Calculated properties

formula  space group  functional  atomic volume [A^3/atom]  experimental value
A-type Y2O3  P-3m1  MACE-MPA-0 (machine-learned potential)  13.9  Y2O3 (Ia-3): volume 14.87 Å³/atom (diffraction)
orthorhombic CdHgSeTe  Pmm2  PET-OMat-S (machine-learned potential)  33.5  -